First-principles data

Experiment gives WTe2 (Pmn21) a Young's modulus of 149.1 GPa (monolayer). According to rev-vdW-DF2, 2H-tungsten ditelluride (space group P63/mmc) has a Voigt–Reuss–Hill shear modulus of 32.57 GPa, an isotropic Young's modulus in the Voigt–Reuss–Hill (VRH) scheme of 77.10 GPa, an elastic modulus C11 of 131.7 GPa, an elastic modulus C12 of 26.29 GPa and an elastic modulus C13 of 12.18 GPa.
According to LDA (VWN), CaMnO2 (space group I41/amd) has a maximum atom-resolved spin moment of 4.351 μ_B.
According to PET-OMAD-S (machine-learned potential), ordered Hf0.5Ti0.5O2 (space group P-421m) (+1% [100] uniaxial strain, lateral dimensions fixed) has a ΔE vs. the undeformed cell of 0.847 meV per atom and a tension-positive uniaxial stress of 2.499 GPa.
At the DFT-LDA level, ordered Ge0.875Si0.125 (space group C2/m) ((001) in-plane biaxial strain of +1%) shows a volume per atom of 21.8 Å³ per atom.
At the GGA-PBEsol level, Al2GaP3 (space group Cc) shows an E_f of -0.52 eV/atom.
At the GGA-PBEsol level, Pt2NiCu3 (space group P-3m1) (remark: doubtful: it includes the strain energy of another functional's geometry) shows an E_f of -0.03 eV/atom.
According to GGA-PBE, ordered SnS0.25Se1.75 (space group Pm) (remark: doubtful: it includes the strain energy of another functional's geometry) has an E_f of -0.18 eV/atom.
According to GFN1-xTB (tight binding), W3HfS8 (space group P-6m2) ((0001) in-plane biaxial strain of -2%) has a theoretical E_gap of 0.16 eV.
According to PET-MAD-S 1.6 (machine-learned potential), MoReS2Te2 (space group Imm2) ((010) in-plane biaxial strain of +2%) has a ΔE vs. the undeformed cell of 5.781 meV per atom and an average of the two in-plane principal stresses (tension taken as positive) of 2.040 GPa.
At the GFN1-xTB (tight binding) level, spinel cadmium gallate (space group Fd-3m) ((001) in-plane biaxial strain of +0.5%) shows a volume per atom of 12.3 Å³ per atom.
When CuGaO2 (Pna21) is measured, the optical gap is 1.47 eV (at an unstated temperature, by diffuse reflectance, on a powder). At the GGA-PBEsol level, delafossite copper gallium oxide shows a theoretical lowest direct bandgap of 1.649 eV.
At the SevenNet-l3i5 (machine-learned potential) level, Co2CuAl2 (space group I4/mmm) shows a Voigt–Reuss–Hill shear modulus of 51.75 GPa, an isotropic Young's modulus in the Voigt–Reuss–Hill (VRH) scheme of 140.4 GPa, an elastic modulus C11 of 203.5 GPa, an elastic modulus C12 of 157.8 GPa, an elastic modulus C13 of 144.9 GPa and an elastic modulus C33 of 175.5 GPa.
At the r²SCAN level, Pd3Fe2Ge4O14 (space group P321) shows a maximum atom-resolved spin moment of 3.900 μ_B.
According to r²SCAN+D4, a nanosheet of indium monosulfide has an ionization potential (IP) of 6.63 eV.
At the GW (G0W0@PBE) level, Ca2TiSnO6 (space group Pmm2) shows a theoretical lowest direct bandgap of 5.059 eV.
At the PET-OMAD-S (machine-learned potential) level, InGa2P3 (space group P3m1) ((11-20) in-plane biaxial strain of -3.6%) (remark: without LO-TO splitting) shows a top zone-centre optical mode of 388 cm^-1.
According to GGA-PBEsol, InGa2BSb4 (space group Pmm2) has an E_f of 0.15 eV/atom.
According to GGA-PBEsol, ZrTiSiGe (space group Pm) (+0.8% uniaxial strain along [010]) has a theoretical E_gap of 0.00 eV.
According to GGA-PBEsol, TiSiC2 (space group P63mc) has a theoretical E_gap of 1.13 eV.
At the GGA-PBEsol level, Fe3Ni3C2 (space group C2) (uniaxial strain ε = -4.5% along [001]) shows a volume per atom of 9.5 Å³ per atom.
Experimentally, Pb (Fm-3m) has a volume of 30.32 Å³/atom (diffraction). According to GGA-PBEsol, lead (space group I41/amd) has a volume per atom of 31.1 Å³ per atom.
According to vdW-DF-cx, RuBi2FeO6 (space group C2/m) has a net magnetization of 0.44 μB per atom.
According to revPBE, CuZr (space group Pm-3m) has a density of states within about 0.2 eV of the Fermi energy of 1.419 states/eV per atom, a mean Fermi speed of 2.890 10⁵ m/s and a maximum atom-resolved spin moment of 0.000 μ_B.
In experiments on AlN (P63mc), the band gap is 6.2 eV (wurtzite, 300 K, direct). According to GGA-PBEsol, wurtzite aluminum nitride (space group P63mc) has a theoretical E_gap of 3.98 eV.